## tetragonal Ba6Zn2Ta3WO18 (space group I4/mmm, No. 139), V_O[0], O-rich
r²SCAN results
formation energy: 5.79 eV

## tetragonal CuGa3As2Te2 (space group P-4m2, No. 115)
r2SCAN+rVV10 results
bulk modulus: 66 GPa

## GeSi35C36 (space group P3m1)
r²SCAN results
bulk modulus: 227 GPa

## monoclinic Fe2Pd7 (space group C2/m, No. 12), (11-3) surface
r²SCAN results
surface energy: 1.56 J/m²

## trigonal RhTe (space group P-3m1, No. 164)
GGA-PBEsol results
volume: 23.5 Å³ per atom
experiment: RhTe (P63/mmc): volume 19.51 Å³/atom (diffraction)

## monoclinic Ba6Ti3O10(O2)2 (space group C2/c, No. 15)
HSE results
calculated band gap: 3.35 eV

## monoclinic AgGa15O16F16 (space group P2, No. 3)
r2SCAN+rVV10 results
formation energy: -2.35 eV per atom

## tetragonal CsAl6O2N5 (space group I-42m, No. 121)
r2SCAN+rVV10 results
volume: 12.9 Å³ per atom

## monoclinic Sr7Ge2Te3 (space group C2/m, No. 12)
r2SCAN+rVV10 results
net magnetic moment: 0.00 μB per atom

## tetragonal NbGa2Al (space group I-4m2, No. 119), (101) surface
r²SCAN results
surface energy: 1.74 J/m²

## Sc2Zr7N10 (space group C2/m), (151) surface
r²SCAN results
surface energy: 1.42 J/m²

## trigonal CsHf2As3 (space group P-3m1, No. 164)
r2SCAN+rVV10 results
bulk modulus: 63 GPa